Measurements on NiLuO3 (Pnma) find an ordered moment of 1.4 μB (for Ni, the larger of two Ni sites' moments, at 2 K, by neutron diffraction, on a powder).
Task: estimate the PBE+U result for NiLuO3 (Pnma).
Answer: largest local magnetic moment (spin contribution) 1.330 Bohr magnetons

Q: What does r²SCAN give for MnCuSe2O6 (P21/c)?
A: The largest local magnetic moment (spin contribution) is 4.490 Bohr magnetons.